Calculated properties

Within DFT (PBEsol), tetragonal Ru6NbTa [P4/mmm] (-0.75% axial strain in the [100] direction) (remark: doubtful) is found to have a ΔE vs. the undeformed cell of 0.725 meV atom⁻¹.

orthorhombic PbGe7 [Pmm2] was studied in DFT (PBE), where its volume equals 26.3 Å3/atom.

Within SevenNet-l3i5 (machine-learned potential), tetragonal Pb2SSe [P4/mmm] is found to have a volume of 28.6 Å3/atom.

Within DFT (PBEsol), B2 AuMg is found to have a volume of 17.3 Å3/atom. In experiments on AuMg (Pm-3m), the volume is 17.31 Å³/atom (diffraction).

monoclinic CoCrSi6As6 [P21] was studied in DFT (PBE), where its magnetization M equals 0.21 Bohr magnetons per atom.

A sheet of VSnSe4 (+1.6% biaxial strain in its plane) was studied in r2SCAN meta-GGA, where its electronic DOS in a window of about ±0.2 eV centered on the Fermi energy equals 0.359 states/eV per atom.

cubic AlGaO3 [Pm-3m] was studied in AM05, where its electronic DOS in a window of about ±0.2 eV centered on the Fermi energy equals 0.427 states/eV per atom.

Within PET-OMat-S (machine-learned potential), rhombohedral GaInPAs [R3m] is found to have a min. optical phonon freq. at Γ (imag. as negative) of 53.73 cm^-1.

Within DFT (PBE), orthorhombic Co2VTiSi2 [Pmc21] (-1.2% axial strain in the [001] direction) is found to have an electronic DOS in a window of about ±0.4 eV centered on the Fermi energy of 0.791 states/eV per atom, a ΔE vs. the undeformed cell of 1.381 meV atom⁻¹ and a uniaxial stress (tension positive) of -2.820 GPa.

cadmium(II) telluride (+2.4% axial strain in the [001] direction) was studied in Stillinger-Weber (force field), where its min. optical phonon freq. at Γ (imag. as negative) equals 167.0 cm^-1.

Within PET-OMat-S+D3(BJ) (machine-learned potential), quartz (silicon dioxide) [P3121] ((0001)-plane biaxial strain: +2%) is found to have a min. optical phonon freq. at Γ (imag. as negative) of 122.2 cm^-1.

orthorhombic Sn2Li2O5 [Ccc2] was studied in DFT (PBEsol), where its computed VBM–CBM gap equals 1.88 eV.

trigonal AlAuAg2 [P3m1] (under 2.5 GPa pressure) was studied in r2SCAN meta-GGA, where its length of lattice vector a equals 2.917 Å, its unit-cell parameter c equals 8.961 Å, its calculated density equals 11.06 g/cm3, its mean nearest-neighbour distance equals 2.736 Å and its average distance from the Au site to its 3 nearest neighbors equals 2.663 Å.

A 2D slab of hafnium(IV) selenide (εyy = +2.4%, other strain components zero, y in-plane and ⊥ shortest lattice vector) was studied in DFT-LDA, where its computed minimum direct energy gap equals 1.158 eV.

Within PBE+D3(BJ), trigonal HfSSe [P3m1] is found to have a VRH shear modulus G of 27.14 GPa, an E_VRH of 65.61 GPa, an elastic tensor component C11 of 130.6 GPa, an elastic tensor component C12 of 24.81 GPa and an elastic tensor component C13 of 8.39 GPa.

Within AM05, pyrite-type nickel disulphide is found to have a volume of 14.1 Å3/atom. In the lab, it shows a volume of 15.32 Å³/atom (295 K, diffraction).

Within DFT-LDA, trigonal cuprous iodide [P3m1] (remark: doubtful: it includes the strain energy of another functional's geometry) is found to have an energy difference ΔE with respect to the wurtzite phase of -8.59 meV atom⁻¹.

Within SCAN, orthorhombic VTaN2 [Amm2] ((001)-plane biaxial strain: +0.8%) is found to have a computed VBM–CBM gap of 0.00 eV.

rhombohedral AuNi6Mg2K4 [R-3m] was studied in DFT (PBE), where its volume equals 21.7 Å3/atom.

Within Tersoff (force field), zinc(II) oxide (under +4.5% shear between [11-20] and [0001]) is found to have a ΔE vs. the undeformed cell of 3.038 meV atom⁻¹ and a shear component of the stress tensor of 1.700 GPa.

Within PET-MAD-S 1.6 (machine-learned potential), ZrSi3C2Ge2 [P3m1] is found to have an incompressibility of 126 GPa.

Within WC, Rh2ZnGe3 [Fmm2] is found to have a computed VBM–CBM gap of 0.00 eV.

tetragonal Co4Y3TbSi4 [P4mm] was studied in DFT (PBE), where its E_form equals -0.76 eV atom⁻¹.

Within r2SCAN meta-GGA, monoclinic Ga2ZnLi [P2/m] is found to have a calculated density of 5.671 g/cm3, a mean nearest-neighbour distance of 2.665 Å, a length of lattice vector a of 4.583 Å, a unit-cell parameter c of 7.348 Å, a conventional unit cell angle β of 101.0 deg and an average distance from the Zn site to its 12 nearest neighbors of 2.804 Å.